KNaC2 [Pmmn] was studied in PET-OMat-S (machine-learned potential), where its volume per atom equals 20.5 Å³/atom.
Within PET-OMAD-S (machine-learned potential), rhombohedral NbMoCN [#160] is found to have a volume per atom of 10.5 Å³/atom.
orthorhombic copper metasilicate [#51] was studied in DFT (LDA) (remark: not the ground state), where its net magnetic moment μ equals 0.20 μ_B/atom.
Within DFT (LDA), orthorhombic ordered InAs0.8Sb0.2 [#44] is found to have a formation energy of -0.17 eV atom⁻¹.
Within hybrid DFT (HSE06), monoclinic SrN3Br [#11] (lattice fixed to that of SrN3Cl) is found to have a calculated band-gap energy of 5.05 eV.
Within rigid-ion Morse (force field), cubic perovskite strontium metasilicate (under uniaxial strain of -1.6% in the [110] direction) is found to have a strain energy per atom of 1.955 meV/atom and a uniaxial stress σ (positive in tension) of -3.811 GPa.
As measured, NbRu2Al (Fm-3m) has a volume of 14.43 Å³/atom (diffraction). NbRu2Al [Fm-3m] was studied in AM05+SOC, where its volume per atom equals 14.3 Å³/atom.
Within DFT (r2SCAN), orthorhombic Sc2TaAsO8 [#65] is found to have a hole effective mass mh* harmonically averaged over directions of 2.131 m₀.
tetragonal Cs2SrF4 [#139] (-0.5% (001) biaxial strain) was studied in r2SCAN+rVV10+SOC, where its volume per atom equals 23.2 Å³/atom.
Within r2SCAN+rVV10, tetragonal YZn2Ge [#123] (+0.8% (001) biaxial strain) is found to have a DOS near EF (about ±0.2 eV) of 0.267 states/eV per atom and a ⟨vF⟩ of 9.684 10⁵ m/s.
orthorhombic BaZn2SnGe [#44] was studied in DFT (PBEsol), where its DOS near EF (about ±0.2 eV) equals 0.245 states/eV per atom, its isotropically averaged Drude plasma energy equals 3.234 eV and its (ρλ)_avg over directions equals 31.33 10⁻¹⁶ Ω m².
hexagonal zirconium dialuminide [#191] was studied in PET-MAD-S 1.6 (machine-learned potential) (remark: without LO-TO splitting), where its highest optical phonon frequency at Γ equals 399 cm⁻¹.
Within DFT (r2SCAN), BaCa2P2 [P-3m1] is found to have a volume per atom of 30.9 Å³/atom.
monoclinic InAg2Bi [#6] (pressure: 8 GPa) was studied in PET-OMat-S (machine-learned potential) (remark: doubtful: it relaxed to a cell whose proportions differ from the given one's by over 8%; without LO-TO splitting), where its highest optical phonon frequency at Γ equals 165 cm⁻¹.
Within DFT (r2SCAN), rhombohedral CsRbSn2O3 [#166] is found to have a calculated smallest valence-to-conduction band gap at the same k-point of 1.411 eV.
Within evGW0@PBEsol, sinoite (disilicon dinitride oxide) (+1.6% (100) biaxial strain) is found to have a calculated smallest valence-to-conduction band gap at the same k-point of 7.047 eV.
tetragonal TaFe2Rh [#139] was studied in DFT (r2SCAN), where its formation energy equals -0.16 eV atom⁻¹.
Within DFT (r2SCAN), orthorhombic ZrRhPdCu [#47] is found to have a bulk resistivity at room temperature of 15.5 μΩ cm.
Within DFT (LDA), cubic Ba2YSbO6 [#225] (lattice fixed to that of Ba2ScSbO6) is found to have a lowest zone-center optical phonon frequency (negative if imaginary) of -57.58 cm⁻¹.
HfTa2N [P4/nmm] was studied in PET-OMat-S (machine-learned potential), where its lowest zone-center optical phonon frequency (negative if imaginary) equals 73.63 cm⁻¹.
Within hybrid DFT (HSE06), orthorhombic Mg2La3Zn [#65] is found to have a calculated band-gap energy of 0.00 eV.
tetragonal Y3FeZn2 [#123] was studied in DFT (PBEsol), where its polycrystalline shear wave velocity equals 2.219 km s⁻¹ and its Debye temperature ΘD from the average sound velocity equals 268.9 K.
monoclinic TlAuI2 [#12] (under uniaxial strain of +1% in the [001] direction) was studied in DFT (r2SCAN) (remark: without LO-TO splitting), where its highest optical phonon frequency at Γ equals 197 cm⁻¹.
Within hybrid DFT (HSE06), rhombohedral LaPtNiAl [#160] is found to have a formation energy of -0.92 eV atom⁻¹.